1. hexagonal barium nickel trioxide in P6<sub>3</sub>mc, Ta<sub>Ba</sub>, 1/6 substitution: HSE06 theoretical max. energy gap near E<sub>F</sub> 3.152 eV, theoretical energy of the lowest unoccupied state relative to the highest occupied state 3.152 eV, total spin moment m<sub>s</sub> of the cell 3 μ_B, largest single-site spin moment (m<sub>max</sub>) 0.922 μ_B
2. RbK2TiCl6 in No. 148: PET-OMat-S (machine-learned potential) bulk modulus B<sub>0</sub> 16 GPa
3. LuH2Br, neutral H vacancy (10-fold site) in a sheet, 32-atom cell: r²SCAN+rVV10 (remark: doubtful) work function φ 4.00 eV
4. rhombohedral K<sub>4</sub>NaAt<sub>5</sub> in R-3m, neutral V<sub>At</sub> (site 2 of 3), pure-element reservoirs, 30-atom supercell: HSE06 (remark: doubtful: it includes the strain energy of another functional's geometry) formation energy 3.86 eV
5. Pt2AuCu in P63/mmc: EAM (force field) (remark: without LO-TO splitting) highest optical phonon frequency at Γ 230 cm-1
6. HfAuIn in P-6m2, (11-20) surface, 9.3 Å film: r2SCAN mean distance to the closest neighbouring atom 2.827 Å, distance between the top and bottom atomic planes of the slab 8.020 Å, shortest interatomic distance d<sub>min</sub> 2.681 Å
7. hexagonal germanium(II) iodide in P6<sub>3</sub>mc, freestanding sheet, 4L: HSEsol theoretical bandgap energy 2.57 eV [expt.: bulk GeI2 (P-3m1): band gap 2.59 eV (optical measurement)]
8. tetragonal RhCo(110) surface in P4mm, 5.5 Å thick: HSE06 near-Fermi-level density of states (DOS, window half-width ≈ 0.2 eV) 0.405 states/eV per atom, spin polarization P close to the Fermi level -34.53 %, largest single-site spin moment (m<sub>max</sub>) 2.423 μ_B